Simulation summary

orthorhombic RhAs in Pnma, orthorhombic
functional: HSE06 with spin-orbit coupling
energy gap E_g from HSE06 with spin-orbit interaction: 0.00 eV
E_inv (HSE06, negative for inverted bands): -0.67 eV

monoclinic Cu₂ZnSiTeS₃ in Cm, monoclinic, temperature: 300
functional: HSE06 hybrid DFT
largest eigenvalue of the κ_l tensor at 300 K (HSE06 + BTE): 5.31 W/m-K
average isotopically pure lattice thermal conductivity at 300 K (BTE, HSE06): 4.75 W/m-K
four-phonon scattering fraction for heat-carrying phonons at 300 K (BTE, HSE06): 12.2 %
phonon mean free path at 50% cumulative lattice thermal conductivity at 300 K (BTE, HSE06): 118.9 nm
κ_L along a at 300 K (HSE06, BTE): 5.30 W/m-K
b-axis lattice thermal conductivity at 300 K (HSE06, phonon BTE): 4.25 W/m-K

orthorhombic Ba₂Sc₂O₅ in Ima2, orthorhombic
functional: PBE0
remark: without LO-TO splitting
highest Γ-point phonon frequency: 722 1/cm

chalcopyrite CdSnSb₂
functional: r2SCAN+rVV10
formation energy per atom: -0.05 eV atom⁻¹

defect chalcopyrite HgGa2S4 in I-4, (102) surface
functional: r2SCAN meta-GGA
surface formation energy: 0.52 J/m²

CsCl-type TiC
functional: r2SCAN meta-GGA
V/N: 9.9 Å3/atom
experiment: TiC (Fm-3m): volume 10.13 Å³/atom (diffraction)

half-Heusler ScRhTe
functional: phonons at Γ and the response to a field (r2SCAN)
AMSET input static dielectric constant ε_0: 20.3
effective energy of the polar optical phonons: 29 meV

ScTiAs in P4/nmm
functional: r2SCAN+rVV10
integrated solar absorptance A_sol of an optically flat surface: 51 %
visible light transmittance of a film 10 nm thick: 32 %
negative of the ratio of the real to the imaginary part of the permittivity at 633 nm: 0.00
optical reflectance for 633 nm light: 43 %

Cs3GeTe3 in C2/c
functional: r2SCAN meta-GGA
largest principal value of the r2SCAN BTE lattice thermal conductivity tensor at 300 K: 0.30 W/m-K

hexagonal Sc₃N₂S in P6₃/mmc, hexagonal
functional: r2SCAN+rVV10
crystal density: 4.08 g/cc
E_hull (compound itself excluded from the hull): 20 meV/atom
cohesive energy: 6.42 eV atom⁻¹
total DOS at the Fermi energy: 0.21 per eV per atom

trigonal ZrTi₂N₂ (01-12) in P-3m1, trigonal
functional: r2SCAN meta-GGA
work function Φ: 2.97 eV

monoclinic Zn₂Si₂As₃P in C2, monoclinic
functional: HSE06 hybrid DFT
calculated min. direct gap: 1.79 eV

PbSnO4 in I-4
functional: r2SCAN meta-GGA
ion-clamped dielectric constant (r²SCAN): 3.57

CaBeO2 in I-42d
functional: DD-RSH-CAM
calculated band gap: 8.28 eV

rhombohedral Li₃Ti₄O₈ in R-3m, rhombohedral
functional: r2SCAN meta-GGA
shear modulus μ: 81 GPa
elastic modulus: 201 GPa

orthorhombic YTi₂O₅ in Pmn2₁, orthorhombic
functional: Boltzmann equation in the hybrid HSE06
remark: without scattering by spins, k-mesh untested
ratio of maximum to minimum directional lattice thermal conductivity at 300 K from the Boltzmann transport equation with HSE06: 1.62
κ_L along the lowest-κ direction at 300 K (HSE06, BTE): 3.97 W/m-K
orientation-averaged phonon thermal conductivity at 300 K calculated with the HSE06 hybrid functional: 4.91 W/m-K

cubic MnCo₃ in Fm-3m, cubic
functional: r2SCAN meta-GGA
formation energy per atom: -0.10 eV atom⁻¹

orthorhombic Sr₄Nb₃O₁₀ in Pbca, orthorhombic, wavelength: 633, thickness: 10
functional: r2SCAN, from the optical spectrum
ω_p,intra: 3.51 eV

tetragonal YbNi₄P₂ in P4₂/mnm, tetragonal
functional: r2SCAN meta-GGA
crystal density: 8.89 g/cc
E_hull (compound itself excluded from the hull): 0 meV/atom
cohesive energy: 4.73 eV atom⁻¹

monoclinic ordered HfSe₁.₅S₁.₅ in Pm, monoclinic
functional: r2SCAN+rVV10
crystal density: 6.39 g/cc
E_hull (compound itself excluded from the hull): 63 meV/atom
cohesive energy: 5.09 eV atom⁻¹

Ba2PtGe3 in Fmmm
functional: the bands' velocities (r2SCAN, with PBEsol's spin-orbit correction)
plasma frequency (r2SCAN, with any SOC correction): 2.16 eV

fluorite-type HgF₂
functional: r2SCAN+rVV10
calculated band gap: 1.44 eV

SrZr3N4 in R-3m, (01-15) surface
functional: r2SCAN meta-GGA
work function Φ: 2.85 eV

hexagonal Ca₂ZnGe₃ in P6₃/mmc, hexagonal
functional: r2SCAN meta-GGA
net magnetization: 0.00 μB/atom